Computed values

rhombohedral In3Ga2AlN6 in R3, no. 146 by GFN1-xTB (tight binding) -> bulk modulus B0 85 GPa
rhombohedral Ni3AuSb8 in R-3, no. 148 by r2SCAN+rVV10 -> atomic volume 21.3 Å3/atom
(010)-oriented orthorhombic cadmium(II) telluride surface in Pbca, no. 61, 18.4-Å-thick slab by DFT-r2SCAN -> electron affinity 3.90 eV; vs experiment: CdTe (F-43m): electron affinity 4.28 eV
MnIrPtGa in I-4m2, Al substituting for Ga, 1 in 8 by N12 -> density of states within about 0.4 eV of the Fermi energy 0.368 states/eV per atom, total spin moment per cell 0.060 μ_B, largest local spin magnetic moment μ_spin 3.446 μ_B
indium(III) arsenide, neutral In vacancy defect (v_In), 32-atom host supercell by DFT-r2SCAN -> average outward displacement of the defect's nearest neighbors -0.334 angstrom, maximum change in position of a host atom 0.334 angstrom
CoPt2 in P-62m, Au substituting for Pt (12-fold site), 1 in 18 by DFT-HSE06 (remark: doubtful: the reference from which the result counts may be unsound) -> energy of substitution -1.45 eV
CaCu2Al in R3m, (11-20) surface, 10.4 Å film by DFT (LDA) (remark: doubtful: it includes the strain energy of another functional's geometry) -> surface formation energy 1.26 J/m²
tetragonal Ti4NiCu in P4/mmm, no. 123 by EAM (force field) (remark: doubtful: it relaxed to a cell whose proportions differ from the given one's by over 8%) -> atomic volume 15.5 Å3/atom
(110)-oriented monoclinic Pd2AuAg2In2 surface in C2/m, no. 12, 11.3-Å-thick slab by r2SCAN+D3(BJ)-ATM (remark: doubtful: it includes the strain energy of another functional's geometry) -> surface formation energy 1.29 J/m²
monoclinic TiAl6 in C2/m, no. 12 by DFT (LDA) -> density of states within about 0.2 eV of the Fermi energy 0.695 states/eV per atom
tetragonal YC2 in I4/mmm, Na substituting for Y, 1 in 8 by r2SCAN+D3(BJ) -> energy of substitution 2.79 eV
(100)-oriented tetragonal CaMnRuGe2 surface in I-4m2, no. 119, 6.0-Å-thick slab by DFT-HSE06 -> calculated bandgap 0.00 eV